Simulation summary

With optB86b-vdW, we obtain for TlCoF3 (P4/mmm) a net spin moment of 0.0 Bohr magnetons per atom.
Calculations on CoCsH₆Zn (P312) with TASK yield a calculated E_gap of 2.5 eV.
With WC, we obtain for Hf₃MgN₄ (I4/mmm) a density of states within about 0.2 eV of the Fermi energy of 0.200 states/eV per atom.
Calculations on Ga2AlAs3 (I-4m2) (+2.4% biaxial strain in the (001) plane, other dimensions held) with PBEsol (remark: without LO-TO splitting) yield a highest-frequency Γ mode without LO–TO splitting of 353 cm-1.
With PBEsol, we obtain for uranium antimonide (P6₃/mmc) (input structure: wurtzite (B4)) a volume per atom of 36 A^3/atom. In experiments on USb (Fm-3m), the volume is 29.85 Å³/atom (diffraction).
With PBEsol, we obtain for a sheet of WSSe (remark: doubtful) a CBM depth below vacuum of 4.0 eV.
With SCAN, we obtain for C₂TaTi₃Zn₂ (P3m1) a density of states within about 0.2 eV of the Fermi energy of 0.541 states/eV per atom.
Calculations on Au₂MnSn (Fm3̄m) with PBEsol yield a volume per atom of 18 A^3/atom.
Calculations on Br₂Cl₂CrRb₂ (I4/mmm) (keeping the Rb₂MgCl₂Br₂ lattice) with PBEsol+DMFT yield a maximum dynamically screened moment of a d shell in the paramagnetic state of 3.941 μ_B and an instantaneous d-shell moment (maximum over sites) of 4.002 μ_B.
With PBEsol+DMFT, we obtain for CuMn₃ (Pmmn) (-1.5% uniaxial deformation along [001]) a maximum dynamically screened moment of a d shell in the paramagnetic state of 1.000 μ_B, an instantaneous d-shell moment (maximum over sites) of 2.302 μ_B and a ratio of the quasiparticle effective mass to the band mass of 2.087.
Calculations on AlAuPt₂ (P4/mmm) with PBEsol (remark: without LO-TO splitting) yield a highest-frequency Γ mode without LO–TO splitting of 353 cm-1.
Calculations on N₂OZr₂ (C2/m) (+1% isotropic strain within the (100) plane) with HSE06 yield a calculated direct gap Eg,dir of 3.103 eV.
With PET-OMat-S (machine-learned potential), we obtain for Ru₄Ta₃Zn (R3̄m) (keeping the V₃Ru₄Zn lattice) a c44 of 115.8 GPa, a Poisson's ratio νH in the Hill approximation of 0.350, a longitudinal acoustic velocity (polycrystalline average) of 6.193 km/s, a transverse elastic wave velocity in the polycrystal of 2.975 km/s and a ΘD (elastic) of 417.4 K.
Calculations on Ge4STe3 (R3m) with PBEsol yield a ΔHf of -0.1 eV atom⁻¹.
With r2SCAN+rVV10, we obtain for Co₂Ga₂S₅ (P6₃/mmc) (keeping the Fe₂Ga₂S₅ lattice) an avg. NN distance rNN of 2.269 angstrom and an average Co-site bond length (7 nearest neighbors) of 2.391 angstrom.
Calculations on CuRu₂Sc₈Zn (I4/mmm) with BEEF-vdW yield a density of states within about 0.4 eV of the Fermi energy of 1.080 states/eV per atom.